First-principles data

We ran DFT (PBE) on In4PSbAs2 (Pmm2) and found that its mixing energy relative to In₄PSb₃ and In₄PAs₃ in the Pmm2 structure is 5.845 meV/atom. We ran PET-OMAD-S (machine-learned potential) on Ag₂InSb (Pmm2) (remark: doubtful: the cell and its end members may not have kept one structure) and found that its mixing energy relative to Ag₃Sb and In₃Sb in the Pmm2 structure is 15.09 meV/atom. When the (10-10) surface of RuNi (R-3m) (3.8 Å film) is calculated with DFT (PBE), the specific surface energy is 2.58 J m⁻². We ran PET-MAD-S 1.6 (machine-learned potential) on a (110) slab of AlGaTi₂ (Pmmm) (9.3 Å film) and found that its specific surface energy is 1.84 J m⁻². We ran DFT (PBE) on the (11-20) surface of wurtzite InSb (P63mc) (11.7 Å film) and found that its average nearest-neighbour interatomic distance is 2.852 Å, its distance between the top and bottom atomic planes of the slab is 9.850 Å and its minimum interatomic distance is 2.826 Å. When the point defect Mo_Hf in Zr₃HfCN₃ (Pmmm) (1 in 4) is calculated with revPBE, the DOS within ~0.4 eV of EF is 0.270 states/eV per atom. We ran HSE06@PBE on the (110) surface of zinc-blende GaN (F-43m) (6.4 Å film) and found that its computed bandgap is 2.62 eV. In the lab, bulk GaN (zincblende, F-43m) shows a band gap of 3.24 eV (300 K, direct). When a (101̄0) slab of TiK₂F₆ (P3̄m1) (4.9 Å film) is calculated with r2SCAN meta-GGA, the computed smallest valence-to-conduction band gap at the same k-point is 5.434 eV. We ran revPBE on a neutral In vacancy (site 2 of 3) in In5AlSb6 (Pmm2) (24-atom cell, from the pure elements) (remark: doubtful: it includes the strain energy of another functional's geometry) and found that its E_f is 1.59 eV. We ran PW91 on WSSe (R3m) and found that its computed smallest valence-to-conduction band gap at the same k-point is 1.822 eV. Experimentally, WSSe (alloy, P63/mmc) has an optical gap of 1.77 eV (1 layer, micro-photoluminescence peak). When the (100) surface of KCdSb (P4/nmm) (19.2 Å film) is calculated with r2SCAN meta-GGA, the specific surface energy is 0.35 J m⁻². When the (100) surface of ThSbTe (P4/nmm) (4.4 Å film) is calculated with r2SCAN+SOC (remark: doubtful), the DOS within ~0.2 eV of EF is 0.584 states/eV per atom.